[PET-OMAD-S (machine-learned potential)] rhombohedral B13C2, under 8 GPa: V/N = 7.1 Å3/atom
[PBE] PtSSe, two-dimensional crystal: ΔH_f = -0.38 eV/atom
[PBEsol] lithium molybdenum iodide Li3MoI6 (No. 225), under 15 GPa: lattice parameter a = 9.979 Å, density ρ = 5.870 g/cm3, mean nearest-neighbour distance = 2.669 Å, ⟨d_NN⟩ (I site, 2-fold coordination) = 2.495 Å
[PBE] delta2-MoN, (0001)-plane biaxial strain: +4.5%: calculated E_g = 0.00 eV; vs expt.: unstrained MoN (hexagonal, ordered, P63mc): band gap = 0 eV (a metal, no gap)
[LDA] GaIn2P2As (No. 156): lattice parameter a = 4.067 Å, lattice parameter c = 9.969 Å, density ρ = 5.072 g/cm3, mean nearest-neighbour distance = 2.442 Å
[SevenNet-0 (machine-learned potential)] TiNbCu4 intermetallic (No. 216), (001)-plane biaxial strain: +2%: energy relative to the unstrained structure = 4.555 meV atom⁻¹, mean in-plane normal stress in the tension-positive convention = 2.615 GPa
[LDA] Ta6C5 (C2/m): electronic density of states near the Fermi level (within about 0.4 eV) = 0.326 states/eV per atom
[PBE] copper manganese arsenide Cu7MnAs4 (No. 111), under 1 GPa: lattice parameter a = 5.959 Å, lattice parameter c = 5.570 Å, density ρ = 6.712 g/cm3, mean nearest-neighbour distance = 2.383 Å
[LDA] CoPt2Ni9 (Cmmm): electronic density of states near the Fermi level (within about 0.4 eV) = 1.549 states/eV per atom, spin polarisation near the Fermi level = -53.88 %, largest local magnetic moment (spin contribution) = 1.831 Bohr magnetons
[PBEsol] Ga6AlN3As4 (No. 160), (0001)-plane biaxial strain: -1%: lattice parameter a = 3.621 Å, lattice parameter c = 63.95 Å, density ρ = 5.399 g/cm3, mean nearest-neighbour distance = 2.153 Å, minimum first-shell coordination distance d_min of N = 1.926 Å, maximum first-shell bond length around nitrogen = 2.161 Å
[r2SCAN+D4] Ga2Te5 (I4/m) (remark: doubtful): static dielectric constant ε_0 = 21.9
[PBEsol] tungsten titanium silicide WTiSi2 (No. 26): ΔH_f = -0.45 eV/atom
[PBEsol] LiMnAs (P4/nmm): lattice parameter a = 4.072 Å, lattice parameter c = 6.067 Å, density ρ = 4.516 g/cm3, mean nearest-neighbour distance = 2.517 Å, minimum first-shell coordination distance d_min of Mn = 2.471 Å, maximum first-shell bond length around manganese = 2.471 Å; vs expt.: a = 4.263, c = 6.179 Å (diffraction), density = 4.02 g/cm³ (LiMnP type, measured density)
[GFN1-xTB (tight binding)] ordered GaP0.8As0.2 (No. 119): isotropic shear modulus μ (Hill approximation) = 37.44 GPa, Young's modulus (Voigt–Reuss–Hill average) = 94.60 GPa, elastic stiffness c11 = 123.0 GPa, elastic stiffness c12 = 28.05 GPa, elastic stiffness c13 = 49.01 GPa, elastic stiffness c33 = 101.5 GPa
[PBE] manganese nickel arsenide MnNiAs2 (No. 164) (remark: not the ground state): ΔH_f = -0.27 eV/atom
[PET-MAD-S 1.6 (machine-learned potential)] hafnium niobium nitride Hf2Nb3N5 (No. 166): V/N = 11.2 Å3/atom
[rev-vdW-DF2] B6N5Sb (No. 189): V/N = 10.8 Å3/atom
[PET-OMAD-S (machine-learned potential)] mercury zinc tin oxide HgZnSn2O6 (No. 146), (0001)-plane biaxial strain: +2.4%: V/N = 12.6 Å3/atom
[SCAN] SrGa2 intermetallic (No. 191): V/N = 25.6 Å3/atom
[PET-OMAD-S (machine-learned potential)] silver palladium hydride Ag2PdH4 (No. 139) (remark: without LO-TO splitting): ω_max(Γ) = 1629 cm-1
[MACE-MPA-0 (machine-learned potential)] RbO4I (No. 216): ΔH_f = -0.83 eV/atom
[GLLB-SC] vacancy-ordered double perovskite Cs2SnCl6: calculated E_g = 5.04 eV; vs expt.: band gap = 3.9 eV (vacancy-ordered double perovskite)
[MEAM (force field)] CoNi3 intermetallic (No. 65), (001)-plane biaxial strain: +2%: V/N = 11.3 Å3/atom
[PET-MAD-S 1.6+D3(BJ) (machine-learned potential)] Be3CS (No. 156), (0001)-plane biaxial strain: -3.6% (remark: doubtful: it relaxed to a cell whose proportions differ from the given one's by over 8%): energy relative to the unstrained structure = 35.43 meV atom⁻¹, mean in-plane normal stress in the tension-positive convention = -14.90 GPa